Simulation summary

Formula & Symmetry & System & expt. & Theory & Atomic volume [Å³/atom] \\
\hline
ordered Si$_{0.5}$Sn$_{0.5}$ & Fm-3m & - & - & GFN1-xTB (tight binding) & 19.6 \\
NiCoFe$_2$ & P2/m & - & - & EAM (force field) & 11.4 \\
ordered Na$_{0.5}$Li$_{0.5}$TiO$_2$ & C2/m & biaxial ε$_∥$ = -1%, (001) plane & - & MACE-MPA-0 (machine-learned potential) & 10.2 \\
ordered Mg$_{0.5}$Hg$_{0.5}$I$_2$ & P-4m2 & - & - & vdW-DF2 & 43.6 \\
ordered CdIn$_{0.5}$Al$_{1.5}$O$_4$ & Cm & biaxial ε$_∥$ = +4.5%, (001) plane & - & PBEsol & 11.9 \\
Pb$_3$Se$_2$Te & Immm & -2.4% strain applied along the [010] axis & - & PET-OMat-S (machine-learned potential) & 31.2 \\
RuCoSn2 & P6/mmm & - & - & MACE-MPA-0 (machine-learned potential) & 18.5 \\
SnSi$_2$CGe$_2$ & P3m1 & pressure: 2 GPa & - & CHGNet 0.3.0 (machine-learned potential) & 17.2 \\
Ga$_4$Sb$_3$Bi & Cm & Cm ordered phase, 46% dissimilar pairs & - & PBEsol & 29.3 \\
CSi$_3$ & Pmma & - & - & PET-OMAD-S (machine-learned potential) & 15.1 \\
SrSnO3 & Imma & - & SrSnO3 (Pnma): volume 13.13 Å³/atom (diffraction) & MACE-MPA-0+D3(BJ) (machine-learned potential) & 13.5 \\
cubic perovskite TiSrO$_3$ & - & initial space group: Pm-3m & volume 11.85 Å³/atom (diffraction) & PBEsol & 11.8 \\